Calculated properties

PBEsol+DMFT gives CrHfCN (Pmma) (2 + 2 superlattice) a long-time d-shell moment in the paramagnet (maximum over sites) of 2.562 μB and a maximum short-time (τ = 0) d-shell moment of 2.881 μB. PET-OMat-S+D3(BJ) (machine-learned potential) gives Fe2TiSi (Fm-3m) an atomic volume of 11.1 Å³ per atom. r²SCAN gives As1 Ca1 Mg1 P1 Sr1 (Cmc2₁) (remark: doubtful: it includes the strain energy of another functional's geometry) a heat of formation of -1.28 eV atom⁻¹. PBEsol gives Co1 Mn1 Pb1 Zr1 (F4̄3m) (remark: not the ground state; doubtful: the cells may be in different spin or electronic states, so their differences needn't come from the stated change) an atomic volume of 16.3 Å³ per atom. PET-OMat-S (machine-learned potential) predicts that Mn3 Rh1 Ti2 Zr2 (P4/mmm) (4/4 SL) (remark: doubtful: it relaxed to a cell whose proportions differ from the given one's by over 8%) has a C44 of 39.46 GPa, an isotropic Poisson ratio (VRH) of 0.341, a polycrystalline longitudinal sound velocity of 5.413 km/s, a polycrystalline shear wave velocity of 2.662 km/s and an elastic Debye temperature θD of 359.6 K. HSE06 predicts that Al2 Ga1 Hf2 W1 (C2/m) has a computed band gap of 0.00 eV. r2SCAN+D3(BJ) predicts that a sheet of ZrSeHI (remark: doubtful) has a VBM depth below vacuum of 4.74 eV. SevenNet-0 (machine-learned potential) predicts that Ga1 Ni1 Pd1 Si1 Sr1 (Pma2) (2/2 SL) has a modulus of rigidity (Hill average) of 20.96 GPa, a VRH Young's modulus of 58.08 GPa, an isotropic Poisson ratio (VRH) of 0.385, a polycrystalline longitudinal sound velocity of 4.209 km/s, a polycrystalline shear wave velocity of 1.819 km/s and an elastic Debye temperature θD of 231.9 K. When AgAlO2 (P63/mmc) is measured, the volume is 11.09 Å³/atom (diffraction). PBEsol+D3 gives 2H delafossite AgAlO₂ an atomic volume of 10.9 Å³ per atom. HSE06 gives Au1 Cu2 Pd1 Sn2 (I4mm) (1/1 SL) a computed band gap of 0.00 eV. MACE-MPA-0 (machine-learned potential) gives Sc4Ag2MgCu (Amm2) (1 + 1 superlattice) a bulk modulus of 64 GPa. r²SCAN gives C1 P1 Y10 (R3̄m) (2/2 SL) an atomic volume of 29.8 Å³ per atom. r²SCAN predicts that ZrTiNb4Cd2 (Pmmm) (2 + 2 superlattice) has a heat of formation of 0.10 eV atom⁻¹. PBEsol+DMFT predicts that PtNiGe (P4/nmm) has a long-time d-shell moment in the paramagnet (maximum over sites) of 0.000 μB, a maximum short-time (τ = 0) d-shell moment of 0.961 μB and a mass enhancement m*/m of 1.120. r²SCAN predicts that Al1 Cu2 Ga1 O4 (P2/c) (2/2 SL) has a heat of formation of -1.89 eV atom⁻¹. PBEsol gives Bi1 Gd4 O4 Sb1 (P4/mmm) (1/1 SL) a heat of formation of -2.74 eV atom⁻¹. PET-OMAD-S (machine-learned potential) predicts that Ge1 Ir1 P1 (Pmn2₁) has a heat of formation of -0.54 eV atom⁻¹. SevenNet-l3i5 (machine-learned potential) predicts that Cl2 Cu2 I1 Rb1 (P2₁/m) (remark: doubtful: it relaxed to a cell whose proportions differ from the given one's by over 8%) has a modulus of rigidity (Hill average) of 3.45 GPa, a VRH Young's modulus of 9.45 GPa, a highest Gamma-point phonon wavenumber of the calculated cell of 219.4 cm^-1, an isotropic Poisson ratio (VRH) of 0.370, a polycrystalline longitudinal sound velocity of 2.065 km/s and a polycrystalline shear wave velocity of 0.937 km/s. HSE06 predicts that Ba1 Ge1 Si1 (P2/m) (1/1 SL) has a density of states within about 0.4 eV of the Fermi energy of 0.149 states/eV per atom. r2SCAN+D3(BJ) gives Nb4Se3S3 (P-1) (2 + 2 superlattice) (remark: doubtful: the cells may differ in a second way, such as a distortion that only some of them made, so their differences needn't come from the stated change) a density of states within about 0.4 eV of the Fermi energy of 0.429 states/eV per atom. WC predicts that Ag2 Ga1 In1 Pt4 (P4/mmm) (1/1 SL) has a density of states within about 0.4 eV of the Fermi energy of 0.274 states/eV per atom. r²SCAN predicts that Au1 Ir3 Ni1 (P2/c) (2/2 SL) has a heat of formation of 0.17 eV atom⁻¹. PBEsol gives C1 Hf1 Se1 Zr1 (P6̄m2) an atomic volume of 15.7 Å³ per atom. PET-OMAD-S (machine-learned potential) predicts that Al1 La1 Te2 (Pm) has an atomic volume of 28.4 Å³ per atom.